Calculations on Ti2Ta2In (I4/mmm) with r2SCAN meta-GGA yield a cell volume per atom of 18.2 Å3/atom.
Calculations on IrS$_4$ (No. 14) with r²SCAN+rVV10 yield a cell volume per atom of 18.6 Å3/atom.
Calculations on TaNb3 (Fm-3m) with r2SCAN meta-GGA yield a cell volume per atom of 18.0 Å3/atom.
With r2SCAN meta-GGA, we obtain for InMg$_3$Y$_4$ (No. 229) a cell volume per atom of 27.2 Å3/atom.
Calculations on Ir$_3$O$_8$Rb$_2$ (No. 12) with r2SCAN meta-GGA yield a cell volume per atom of 16.1 Å3/atom.
Calculations on GeLiY (No. 189) with r²SCAN+rVV10 yield a cell volume per atom of 20.3 Å3/atom.
With r2SCAN meta-GGA, we obtain for B$_3$C$_2$Pu$_2$ (No. 65) a cell volume per atom of 12.3 Å3/atom.
With r2SCAN meta-GGA, we obtain for Tb5As4Te (Immm) a cell volume per atom of 25.7 Å3/atom.
Calculations on CrGeS$_3$ (No. 148) with r²SCAN+rVV10 yield a cell volume per atom of 19.4 Å3/atom.
Experimentally, GaSn3Zr5 (P63/mcm) has a volume of 21.21 Å³/atom (diffraction). Calculations on GaSn$_3$Zr$_5$ (No. 193) with DFT (PBEsol) yield a cell volume per atom of 20.8 Å3/atom.
With HSE06 hybrid DFT, we obtain for Ba$_3$O$_8$Ta$_2$ (No. 166) a cell volume per atom of 17.6 Å3/atom.
Experiment gives O2Sr (I4/mmm) a volume of 13.76 Å³/atom (diffraction). With HSE06 hybrid DFT, we obtain for O$_2$Sr (No. 71) a cell volume per atom of 15.2 Å3/atom.